Calculated properties

[HSE06] tetragonal GaTlSi2O6 in No. 88: calculated smallest direct gap = 5.83 eV, bandgap calculated with spin–orbit coupling (SOC) = 5.55 eV
[r2SCAN+rVV10, without spin-orbit coupling, over all directions] hexagonal barium tin oxide (BaSn3O4) in No. 190: average electron effective mass = 0.75 mₑ
[r²SCAN] hexagonal actinium silicide (AcSi3) in No. 194: bulk modulus = 75 GPa
[Boltzmann equation in r2SCAN] CdAsP in I212121: relative coherence contribution to the lattice thermal conductivity at 300 K (BTE, r2SCAN) = 1.84 %, ratio of κL in the most conductive direction to that in the least conductive at 300 K (Boltzmann transport, r²SCAN) = 1.69, lattice contribution to the thermal conductivity along the least conducting axis at 300 K, calculated by solving the BTE with the r²SCAN functional = 3.29 W/m-K, ⟨Γ/ω⟩ (phonon BTE, r2SCAN, 300 K) = 1.58 %, avg. lattice thermal conductivity (LTC) at 300 K with the r2SCAN meta-GGA = 4.23 W/m-K
[r2SCAN, with independent particles] CaMg2NiGe3 in C2/m: k (film, λ = 193 nm) = 2.10, film refractive index at 193 nm = 1.06, absorber thickness for OD = 3 at λ = 193 nm = 53 nm
[phonons alone in r2SCAN, at 300 K] WNiB2 in Pnma: electron λ_mfp (300 K, r2SCAN) = 8.5 nm
[HSE06] tetragonal cesium magnesium tin telluride (Cs2MgSnTe4) in No. 121: calculated smallest direct gap = 2.20 eV
[r2SCAN+rVV10] cubic NiSbAs in No. 198: E_form = -0.22 eV atom⁻¹
[Boltzmann equation in the hybrid HSE06] orthorhombic Fe2AlO5B in No. 55 (remark: without scattering by spins): κph anisotropy ratio (max/min, 300 K, HSE06-BTE) = 2.32, min. principal κL (300 K, BTE, HSE06) = 4.88 W/m-K, average lattice thermal conductivity at 300 K (HSE06) = 7.07 W/m-K
[r²SCAN] monoclinic zirconium ruthenium silicide (Zr2RuSi2) in No. 12: volume = 16.9 Å³/atom
[r²SCAN] orthorhombic Si2Se(120) slab in No. 40: specific surface energy = 0.48 J m-2
[HSE06+D3] hexagonal In2ZnS4 in No. 164: calculated smallest direct gap = 1.12 eV, density ρ = 4.50 g/cc, energy relative to competing phases = 92 meV/atom [lab value: In2ZnS4 (hexagonal, P63mc): band gap 2.5 eV (powder, 300 K, UV-Vis diffuse reflectance); In2ZnS4 (layered hexagonal): density 4.38 g/cm³]
[r²SCAN] orthorhombic Sb2SeS2 in No. 62: calculated EP at the smallest direct gap = 2.12 eV
[r2SCAN+rVV10] orthorhombic Hg4Se3S(110) slab in No. 31 (remark: perhaps lowered by a distortion): specific surface energy = 0.27 J m-2
[r²SCAN] hexagonal zirconium titanium arsenide (ZrTiAs2) in No. 186: phonon-limited resistivity at 300 K along the most conductive direction (r2SCAN, with any spin-orbit correction) = 36.91 μΩ-cm
[r²SCAN] rhombohedral intermetallic V4Ru5Zn in No. 166: volume = 13.3 Å³/atom
[r²SCAN] cubic intermetallic Sm4IrTl in No. 216: r2SCAN electron-phonon resistivity at 300 K in the lowest-resistivity direction = 232.96 μΩ-cm, r2SCAN electrical resistivity anisotropy ratio (max/min) = 1.00, phonon-limited resistivity at 77 K from the Ziman formula (r2SCAN) = 51.38 μΩ-cm, temperature coefficient of resistivity (TCR) due to electron-phonon scattering at 300 K, calculated with r2SCAN = 0.341 % per K, Drude momentum relaxation time at T = 300 K calculated with r²SCAN = 7.2 fs, plasma energy ħω_p (r2SCAN) = 1.71 eV
[phonons alone in r2SCAN, at 300 K] Sc2MgGa2 in P4/mbm: electron λ_mfp (300 K, r2SCAN) = 4.2 nm
[r2SCAN+rVV10] GdGaCl in R-3m: E_form = -1.61 eV atom⁻¹
[r2SCAN+rVV10] tetragonal BaSe2S in No. 113: density ρ = 4.96 g/cc, energy relative to competing phases = 52 meV/atom, atomization energy per atom = 3.91 eV atom⁻¹
[r²SCAN] Y2OS2 in P21/c: magnetic moment = 0.00 Bohr magnetons per atom
[perturbation theory (r2SCAN)] Rb2Sn2O3 in R-3m: electronic contribution to the dielectric constant as entered in AMSET = 4.4
[r2SCAN, from the optical spectrum] monoclinic Lu4B3C4 in No. 12: Drude plasma frequency = 3.52 eV
[HSE06] orthorhombic TiYSbO6 in No. 33: calculated smallest direct gap = 4.61 eV, bandgap calculated with spin–orbit coupling (SOC) = 4.52 eV, density ρ = 5.62 g/cc, energy relative to competing phases = -8 meV/atom